[DFT (PBEsol)] InGaN₂ (P3m1), uniaxial [11̄00] strain of +0.75%: lattice constant a = 3.371 Å, lattice constant c = 5.492 Å, density = 6.564 g/cm³, mean distance to the nearest neighbour = 1.994 Å, shortest distance from In to its first shell of neighbours = 2.104 Å, longest distance from In to its first shell of neighbours = 2.172 Å
[hybrid DFT (HSE06)] Mn₂PBiS₆, atomically thin sheet (remark: doubtful: this k-mesh is coarse for a metal): work function = 6.14 eV
[LAK] clausthalite (lead(II) selenide), +1% equibiaxial strain in (111): energy relative to the unstrained cell = 1.354 meV/atom, mean in-plane stress, positive in tension = 0.727 GPa
[PW91] Li₂CdSiTe₄ (I4̄), applied [100]–[001] shear of +4.5%: calculated smallest direct gap = 1.691 eV
[DFT (PBE)] Zn₂SSe (R3m): density = 4.592 g/cm³, mean distance to the nearest neighbour = 2.390 Å, lattice constant a = 3.953 Å, lattice constant c = 19.39 Å, mean distance from the Zn site to its 4 nearest neighbours = 2.422 Å
[PBE+U] GdMn₂Co₉Ni (Imm2): largest spin moment on one atom = 7.030 μB
[DFT (PBE)] GeTeO₄ (Cmmm), in the SnTeO₄ lattice (remark: doubtful: the gap is so narrow that the bands may be crossed or inverted): calculated smallest direct gap = 1.001 eV
[GFN1-xTB (tight binding)] rutile titania (P4₂/mnm), (100) in-plane biaxial strain of +1.5%, no out-of-plane cell relaxation: energy relative to the unstrained cell = 4.533 meV/atom, mean in-plane stress, positive in tension = 5.094 GPa
[DFT (LDA)] AuInSe₂ (I4/mcm) (remark: doubtful): density of states within about 0.2 eV of the Fermi level = 0.280 states/eV per atom
[LAK] Pt4GeSi3 (Pm) (remark: doubtful: it includes the strain energy of another functional's geometry): formation energy = -0.55 eV/atom
[B3LYP] NaCaAsO4 (Pnma), +1.5% biaxial strain in the (001) plane: calculated band gap = 5.67 eV
[DFT (PBE)] lanthanum niobate (P4̄m2), in the YNbO₄ lattice: calculated band gap = 1.26 eV [experiment: unstrained LaNbO4 (monoclinic fergusonite, C2/c): band gap = 4.35 eV (powder, UV-vis diffuse reflectance)]
[revPBE+D3(BJ)] cadmium(II) chloride (P4₂/nmc) (remark: doubtful: the cell is unstable against strain in DFT): elastic constant C11 = 42.18 GPa, elastic constant C12 = 51.53 GPa, elastic constant C13 = 22.61 GPa, elastic constant C33 = 23.16 GPa, elastic constant C44 = -2.70 GPa
[DFT (LDA)] rhombohedral perovskite rubidium germanium iodide: calculated smallest direct gap = 0.897 eV
[PET-OMat-S+D3(BJ) (machine-learned potential)] Al₃B₃As₄P₂ (Amm2) (remark: without LO-TO splitting): highest zone-center phonon = 833 cm-1
[PBE+D3(BJ)] In₂S₂Se (P3̄m1): density = 4.573 g/cm³, mean distance to the nearest neighbour = 2.498 Å, lattice constant a = 3.968 Å, lattice constant c = 9.926 Å, mean distance from the In site to its 4 nearest neighbours = 2.521 Å